First-principles data

1. SrLaO4 (Cm), +1.5% biaxial strain in the (100) plane: WC (remark: doubtful: the average over energy may be far from the value at the Fermi level itself, and can even change the other way) density of states within about 0.2 eV of the Fermi level 1.120 states/eV per atom
2. tetragonal Nb2TiAu2 (I4/mmm), using the Nb2VAu2 cell parameters: GGA-PBEsol resistivity at 300 K 32.7 μΩ cm
3. Na2HfSO6 (R-3): HSE calculated smallest direct gap 5.088 eV
4. tetragonal AgIn2AsS2 (I-4m2): GGA-PBEsol energy of formation -0.33 eV per atom
5. rhombohedral PdAu2Sn4 (R-3m), +1% [0001] uniaxial strain: PET-MAD-S 1.6 (machine-learned potential) lowest optical phonon at the zone centre (negative if imaginary) 28.19 cm⁻¹
6. monoclinic RbTl2InBr4 (P2/m): DD-r²SCANH calculated smallest direct gap 3.489 eV
7. Mg4O3S (I-42m), at 12 GPa: GGA-PBEsol static permittivity 9.3
8. half-Heusler ScPdSb: HSE volume 21.1 Å³ per atom
9. TaTiMo2P4 (Pmm2): mBEEF density of states within about 0.2 eV of the Fermi level 0.328 states/eV per atom
10. triclinic N2IBrCl2 (P-1): HSE06+D3(BJ) calculated band gap 2.70 eV
11. monoclinic PbZrO3 (P2_1/m), at a pressure of 8 GPa: r²SCAN longest distance from Zr to its first shell of neighbours 2.283 Å, change in volume -6.346 %
12. monoclinic Mg3NCl2I (Pm): r²SCAN mean electron mass 0.33 electron masses
13. NbWGe2Si2 (P4mm): WC (remark: doubtful: it includes the strain energy of another functional's geometry) energy of formation -0.33 eV per atom
14. rhombohedral Li2B2ZrO6 (R-3m): mBJ hole mass (harmonic mean over directions) 1.944 m_e
15. cubic PtCuAl2 (Fm-3m): GGA-PBEsol volume 13.6 Å³ per atom
16. rhombohedral KRhSe2 (R3m): GGA-PBEsol energy of formation -0.73 eV per atom
17. hexagonal BaRh3B2 (P6/mmm), +2% biaxial strain parallel to (0001): PBEsol+SOC density of states within about 0.2 eV of the Fermi level 0.292 states/eV per atom
18. trigonal InGaN2 (P3m1), at a pressure of 1.5 GPa: HSE calculated band gap 1.51 eV [experiment: In0.5Ga0.5N (alloy, wurtzite, P63mc): band gap 1.75 eV (film, 295 K, optical absorption)]
19. Mg2Zn2S3Se (Pm), +1.6% uniaxial strain along [010]: GGA-PBEsol energy relative to the unstrained cell 1.109 meV/atom, uniaxial stress, positive in tension 1.019 GPa
20. tetragonal CuAuSn (I4/mmm), +4.5% [110] uniaxial strain: r²SCAN+SOC density of states within about 0.2 eV of the Fermi level 0.302 states/eV per atom, uniaxial stress, positive in tension 2.475 GPa
21. CaMgAgY (F-43m): r²SCAN volume 26.3 Å³ per atom
22. K2CdSiS4 (C2): HSE calculated band gap 3.83 eV
23. HgGa2S2Se2 (C2): GGA-PBEsol energy of formation -0.54 eV per atom
24. tetragonal Pt4GeSi (P4/mmm): r²SCAN density of states within about 0.2 eV of the Fermi level 0.254 states/eV per atom, Drude plasma energy (mean over directions) 7.159 eV, Drude plasma energy (in the basal plane) 5.936 eV, Drude plasma energy (along c) 9.125 eV, resistivity times mean free path, ρλ (mean over directions) 11.49 10⁻¹⁶ Ω m², resistivity times mean free path, ρλ (in the basal plane) 17.78 10⁻¹⁶ Ω m²
25. orthorhombic Ca4SSe3 (Cmmm), -2.4% biaxial strain parallel to (001): r²SCAN volume 24.5 Å³ per atom
26. K2Na2HfTe4 (C222): GGA-PBEsol mean electronic relative permittivity 4.231, long-wavelength refractive index (mean over directions) 2.057
27. monoclinic Ge5S2Te3 (Cm): HSE calculated smallest direct gap 1.037 eV, hole mass (harmonic mean over directions) 0.271 m_e
28. monoclinic Zn2STe (C2): r²SCAN mean electronic relative permittivity 6.732, long-wavelength refractive index (mean over directions) 2.595
29. Na2ScAsS4 (P2/m): LDA energy of formation -1.28 eV per atom
30. monoclinic Zr2AlSi2 (C2/c): GGA-PBEsol energy of formation -0.81 eV per atom
31. cubic Ca2HgSi (Fm-3m): HSE volume 25.3 Å³ per atom
32. triclinic In3GaTe4I4 (P1): HSE06+D3(BJ) hole mass (harmonic mean over directions) 0.390 m_e, shear modulus (Hill average) 9.91 GPa, Young's modulus (Hill average) 25.29 GPa, highest zone-centre vibration of the computed cell 241.6 cm⁻¹, energy of mixing from InTeI and GaTeI in the C2/m structure 4.051 meV/atom, Poisson's ratio (Hill average) 0.275